At the PBE0-1/3 level, alpha-lead(II) oxide shows a calculated min. direct gap of 4.475 eV. Experimentally, it has a smallest direct gap of 2.84 eV (300 K, optical absorption). According to GGA-PBEsol, Co4Cu3 (R-3m) has an a-axis length of 2.471 angstrom, a c lattice constant of 42.86 angstrom, a theoretical density of 9.371 g/cm3 and an average distance from each atom to its closest neighbor of 2.423 angstrom. At the HSE06 hybrid DFT level, Au2Ge (Fm-3m) shows an electronic density of states near the Fermi level (within about 0.2 eV) of 0.330 states/eV per atom and a Fermi-surface average of vF of 12.40 10⁵ m/s. At the r2SCAN meta-GGA level, VNi5 (C2/m) shows an electronic density of states near the Fermi level (within about 0.2 eV) of 0.986 states/eV per atom.